Computed values

## PbAl2ZrO6 (#123)
HSE06@PBE results
calculated bandgap: 3.2 eV

## TaWS3Se (#156)
vdW-DF results
calculated bandgap: 0.0 eV

## Mn2PtNi (#123)
RPBE results
remark: not the ground state; doubtful: it relaxed to a cell whose proportions differ from the given one's by over 8%
calculated bandgap: 0.0 eV

## ordered Si0.5Ge0.5 (#156)
PBE0@PBE results
calculated bandgap: 1.6 eV
experiment: Si0.5Ge0.5 (alloy, amorphous): optical gap 1.43 eV (film, hydrogenated a-Si,Ge:H, about 50 at.% Ge, magnetron sputtered, Tauc plot)

## pyrite-type germanium dioxide
GW (G₀W₀@PBE) results
calculated bandgap: 1.9 eV
experiment: GeO2 (rutile, P42/mnm): band gap 4.68 eV (10 K, optical absorption)

## Ta3Si5C8 (#81)
DFT (PBEsol) results
calculated bandgap: 0.0 eV

## zirconium disulfide (ZrS2) (#29)
HSE06@PBE results
calculated bandgap: 1.9 eV
experiment: ZrS2 (phase not stated): band gap 1.68 eV (single crystal, 298 K, indirect, E perpendicular to c, optical transmission)

## LiIn7 (#187)
DFT (PBEsol) results
calculated bandgap: 0.0 eV

## rock-salt InN (Fm-3m), on the lattice of ScN
HSEsol results
calculated bandgap: 2.0 eV
experiment: unstrained InN (wurtzite, P63mc): band gap 0.7 eV (298 K, approximate)

## W4S5Se3 (P3m1), -3% biaxial strain in the (0001) plane
DFT (LDA) results
calculated bandgap: 0.6 eV

## lutetium oxyiodide (LuOI) (#129), (001)-plane biaxial strain: +1%
TASK results
calculated bandgap: 5.0 eV

## wurtzite magnesium sulfide, (0001)-plane biaxial strain: -1.6%
PBE0@PBE results
calculated bandgap: 5.3 eV